{"formula": "VMgLiO4", "sg": "Cmcm", "xc": "r²SCAN+rVV10", "G-modulus [GPa]": 62, "Young modulus [GPa]": 156}
{"formula": "Cr2Sc4O9", "sg": "P-3c1", "case": "(01-12) surface plane", "xc": "r2SCAN", "valence band maximum below the vacuum level [eV]": 4.39}
{"formula": "gadolinium pyrogermanate", "sg": "P1", "xc": "r²SCAN with the gap of HSE06, with independent particles", "thin-film extinction coefficient (k) at λ = 193 nm": 0.23, "film refractive index at 193 nm": 2.36}
{"formula": "CuCd2P2O8", "sg": "P-1", "xc": "r²SCAN+U", "maximum zone-center phonon frequency without the nonanalytic correction [1/cm]": 1067, "IR intensity ratio I_max/ΣI [%]": 24, "integrated intensity of the strongest infrared band [km/mol per formula unit]": 1887, "volume-normalized sum of all IR mode intensities [km/mol per Å³]": 47.41, "frequency of the most intense IR-active mode [1/cm]": 973}
{"formula": "RbScSe2O6", "sg": "P63mc", "experiment": "volume = 16.57 Å³/atom (298 K, diffraction)", "xc": "r2SCAN", "cell volume per atom [Å³ per atom]": 16.8}
{"formula": "KYTe2O6", "sg": "Pnma", "experiment": "volume = 17.39 Å³/atom (298 K, diffraction)", "xc": "r2SCAN", "cell volume per atom [Å³ per atom]": 17.6}
{"formula": "Hf2Ge", "sg": "I4/mcm", "case": "(101) surface", "xc": "r2SCAN", "surface energy γ [J m⁻²]": 2.12}
{"formula": "Sn3In2Na", "sg": "P-3m1", "xc": "r²SCAN+rVV10", "E_f [eV per atom]": -0.04}
{"formula": "Ni3Ta2S8", "sg": "Pbam", "xc": "r2SCAN", "E_f [eV per atom]": -0.87}
{"formula": "Zr4SiC3", "sg": "P63/mmc", "case": "(10-10) surface plane", "xc": "r2SCAN", "surface energy γ [J m⁻²]": 1.90}
{"formula": "Ge5SbTe7", "sg": "Cm", "xc": "r²SCAN+rVV10", "calculated bandgap energy [eV]": 0.00}
{"formula": "Al2Co2Si", "sg": "P-3m1", "xc": "r²SCAN, from the optical spectrum", "intraband plasma energy ħω_p [eV]": 5.02}
{"formula": "Cu2BaTe2", "sg": "Pnma", "case": "(201) surface plane", "xc": "r2SCAN", "surface energy γ [J m⁻²]": 0.42}
{"formula": "SbAsTe3", "sg": "C2/m", "xc": "r²SCAN+rVV10", "lattice thermal conductivity along the a axis at 300 K from the Boltzmann transport equation with r2SCAN [W m⁻¹ K⁻¹]": 0.66, "phonon thermal conductivity along b at 300 K from r²SCAN Boltzmann transport calculations [W m⁻¹ K⁻¹]": 1.78, "phonon thermal conductivity along the c axis at 300 K from r2SCAN Boltzmann transport calculations [W m⁻¹ K⁻¹]": 1.09, "Λ50 at 300 K (phonon BTE, r2SCAN) [nm]": 15.1, "isotopically pure average lattice thermal conductivity at 300 K (r2SCAN, BTE) [W m⁻¹ K⁻¹]": 1.17, "Γ_4ph/Γ_total of heat-carrying phonons at 300 K (r2SCAN, BTE) [%]": 10.0}
{"formula": "Al6CuRu5", "sg": "Immm", "xc": "r2SCAN", "λ⟨ω²⟩ [meV²]": 134, "logarithmic average phonon frequency ω_log in r2SCAN, including any spin-orbit correction [meV]": 21.0}
{"formula": "Be4Te3Se", "sg": "P-43m", "case": "temperature: 300", "xc": "Boltzmann equation in r²SCAN+rVV10", "average κL at 300 K (BTE, r2SCAN) [W m⁻¹ K⁻¹]": 43.63, "minimum over directions of the lattice thermal conductivity κl at 300 K from r2SCAN Boltzmann transport [W m⁻¹ K⁻¹]": 43.63, "ratio of largest to smallest principal lattice thermal conductivity at 300 K from the phonon Boltzmann equation at the r²SCAN level": 1.00, "average phonon broadening relative to mode frequency at 300 K from the BTE with the r2SCAN functional [%]": 0.30, "wave-like tunneling fraction of the lattice thermal conductivity at 300 K from the Boltzmann transport equation with r2SCAN [%]": 0.00}
{"formula": "Bi2Sr2O2Se3", "sg": "C2/m", "case": "element: O, hole: whole", "xc": "r²SCAN, with a whole hole", "first inflection point of the O K-edge with a full core hole [eV]": 530.2, "position of the first O K-edge XANES peak (full core hole) [eV]": 530.7, "full-core-hole (FCH) O 1s photoabsorption cross section at the lowest-energy peak [Mb]": 0.998, "position of the oxygen K-edge absorption maximum in the full core-hole (FCH) approximation [eV]": 530.7}
{"formula": "GaBe2CuSe4", "sg": "I-4", "case": "(103) surface plane", "xc": "r²SCAN+rVV10", "surface energy γ [J m⁻²]": 0.75}
{"formula": "Sr2SeS", "sg": "R-3m", "xc": "r²SCAN's bands fitted to HSE06's (with spin-orbit coupling)", "electronic band gap used (HSE06 hybrid functional, spin-orbit effects included) [eV]": 3.08}
{"formula": "CoMgSrN2", "sg": "C2/m", "case": "temperature: 600", "xc": "Boltzmann equation in r²SCAN", "average phonon broadening relative to mode frequency at 600 K from the BTE with the r2SCAN functional [%]": 4.15, "wave-like tunneling fraction of the lattice thermal conductivity at 600 K from the Boltzmann transport equation with r2SCAN [%]": 5.42}
{"formula": "Zr2P3S", "sg": "P4mm", "xc": "r2SCAN", "E_f [eV per atom]": -1.24}
{"formula": "chalcopyrite cadmium tin phosphide", "xc": "AMSET without the carriers' screening of phonons (r²SCAN's bands fitted to HSE06's, with spin-orbit coupling)", "fraction of hole scattering due to polar phonons in the pure crystal at 900 K [%]": 88, "AMSET p-type PF_best/PF_worst at 900 K and the optimal doping for the best axis": 1.1, "p-type PF_max (AMSET, best axis, 900 K) [μW/(cm K²)]": 51.9, "AMSET electrical conductivity at 900 K for a hole concentration of 10¹⁹ cm⁻³ [S/cm]": 46, "AMSET-calculated mobility at 900 K for a hole concentration of 10¹⁹ cm⁻³ [cm²/Vs]": 29}
{"formula": "GaYN2", "sg": "Pna21", "xc": "r2SCAN", "E_f [eV per atom]": -1.12}
{"formula": "As3Te2", "sg": "R-3m", "case": "gap: HSE06", "xc": "r²SCAN+rVV10, with independent particles", "layer thickness d (OD = 3, λ = 193 nm) [nm]": 65, "film refractive index at 193 nm": 0.84, "thin-film extinction coefficient (k) at λ = 193 nm": 1.75}
{"formula": "W2Sc", "sg": "Fd-3m", "case": "(211) surface plane", "xc": "r2SCAN", "surface energy γ [J m⁻²]": 2.65}
{"formula": "SnSc3O", "sg": "P4/mbm", "xc": "the Boltzmann equation for a metal (on r²SCAN's electron-phonon coupling, with PBEsol's spin-orbit correction)", "electron mean free path λ at 300 K (r2SCAN, with any SOC correction) [nm]": 3.6, "intrinsic (phonon-limited) resistivity ρe-ph at T = 300 K (r²SCAN plus SOC correction, if any) [micro-ohm cm]": 71.76, "line resistivity at 8 nm linewidth and 300 K (square cross-section, r2SCAN with any spin-orbit coupling correction) [micro-ohm cm]": 67.6, "electron Drude lifetime τD at T = 300 K from r2SCAN, with spin–orbit correction if any [fs]": 12.5, "resistivity anisotropy ρ_max/ρ_min": 1.77, "ρph(300 K) along the most conductive axis [micro-ohm cm]": 51.01}
{"formula": "Al2Zn3Te6", "sg": "R3", "xc": "phonons at Γ and the response to a field (r²SCAN+rVV10)", "static dielectric constant used in AMSET": 9.9, "polar phonon effective energy ħω_eff [meV]": 25}
{"formula": "HfCuRbTe3", "sg": "Cmcm", "xc": "HSE06", "magnetic moment [μB/atom]": 0.00}
{"formula": "InAu3Pd6", "sg": "P21/m", "xc": "r2SCAN", "cell volume per atom [Å³ per atom]": 16.1}
{"formula": "MoHf2O6", "sg": "P-1", "xc": "r²SCAN+U", "compression modulus [GPa]": 239}
{"formula": "FeGd3O6", "sg": "Cmc21", "xc": "r2SCAN", "Λ50 at 300 K (phonon BTE, r2SCAN) [nm]": 59.9, "Γ_4ph/Γ_total of heat-carrying phonons at 300 K (r2SCAN, BTE) [%]": 5.5}
{"formula": "orthorhombic Y3Ge5", "xc": "r2SCAN", "magnetic moment [μB/atom]": 0.00}